Calculations on Mg3ZrZn4 (space group P4/mmm) with r2SCAN meta-GGA yield an average volume per atom of 17.4 Å³/atom.
Calculations on the (10-11) surface of Mn4Co3 (space group R-3) with r2SCAN meta-GGA yield a work function of 4.00 eV.
Calculations on CuGaTeS (space group Cc) with HSE06 with spin-orbit coupling where it matters, averaged at 300 K, over all directions yield a ⟨m_h*⟩ (HSE06) of 0.57 mₑ.
Calculations on tetragonal Ir4SrB4 (space group P42/n) with r2SCAN meta-GGA yield an average volume per atom of 13.0 Å³/atom.
Calculations on monoclinic Sc6Te2S3 (space group C2/m) with r2SCAN meta-GGA yield an average volume per atom of 22.0 Å³/atom.
With r2SCAN meta-GGA, we obtain for tetragonal Au2Pd5Y (space group I4/mmm) a ΔH_f of -0.49 eV atom⁻¹.
With r2SCAN meta-GGA, we obtain for a (101) slab of L10 iron platinum (space group P4/mmm) an E_surf of 1.85 J m-2.
With r2SCAN meta-GGA, we obtain for monoclinic RbC4O3N2H4I (space group P21/c) an equilibrium crystal shape (ECS) elongation of 1.262, an equilibrium morphology flatness of 1.67, a Wulff area fraction of the main facet family of 30 % and an energy of formation of a 5 nm nanocrystal of -0.716 eV atom⁻¹.
With r2SCAN+rVV10, we obtain for a (107) slab of orthorhombic Ga4La3Ge4 (space group Immm) a work function of 3.86 eV.
With r2SCAN meta-GGA, we obtain for a neutral vacancy on the cadmium sublattice in tetragonal Cd2PdMg2 (space group I4/mmm) (Cd-rich) a ΔE_f of 0.47 eV.
Calculations on Tm3Co2Si3 (space group Cmcm) with r2SCAN meta-GGA yield an average volume per atom of 17.4 Å³/atom.
With band alignment (HSE06, as a correction to r2SCAN+rVV10), we obtain for the (110) surface of GaAlTeO6 (space group P42nm) (against: GaAs) a conduction-band discontinuity ΔE_C with respect to GaAs (HSE06 hybrid functional) of -1.67 eV, a HSE06 VBO for holes coming from GaAs of 4.02 eV and a HSE06 limiting barrier height for carriers from GaAs of -1.67 eV.
With r2SCAN meta-GGA, we obtain for V4W5Mo2 (space group C2/m) a G of 99 GPa and a tensile modulus of 265 GPa.
With r2SCANh, we obtain for cubic Zn26PbS27 (space group F-43m) an average volume per atom of 20.1 Å³/atom.
Calculations on tetragonal PbLa4Sb2 (space group I-42d) with r2SCAN+rVV10 (remark: the magnetic order is undecided) yield a maximum atomic magnetic moment μ_max of 0.14 Bohr magnetons, a magnetization of 0.07 T, a magnitude of the spin polarization at the Fermi level of 7 % and a min(E_non-FM) − E_FM of 0.0 meV per magnetic atom.
Calculations on chalcopyrite AgInS2 (space group I-42d) with DD-RSH-CAM with spin-orbit coupling yield a theoretical bandgap energy of 1.94 eV. In experiments on AgInS2 (I-42d), the band gap is 1.87 eV (300 K).